Calculated properties

With optB88-vdW, we obtain for copper thiochromite (space group I4_1/amd) (-2% isotropic strain within the (001) plane) a magnetic moment of 0.7 μB per atom. In experiments on unstrained CuCr2S4 (thiospinel, Fd-3m), the saturation moment per atom is 0.7143 μB.
Calculations on Co21Mn2B6 (space group Fm-3m) with DFT-LDA yield a density of states within about 0.4 eV of the Fermi level of 1.334 states/eV per atom, a spin polarisation near the Fermi level of -7.67 % and a largest spin moment on one atom of 1.917 μB.
With GGA-PBEsol, we obtain for Sn3Pd4La2Si (space group P-4m2) a density of states within about 0.2 eV of the Fermi level of 0.553 states/eV per atom.
With HSE06 hybrid DFT, we obtain for Ge4RuP4 (space group P1) (-0.75% uniaxial strain along [100]) a longest distance from P to its first shell of neighbours of 2.389 Å and a mean transverse strain of 0.205 %.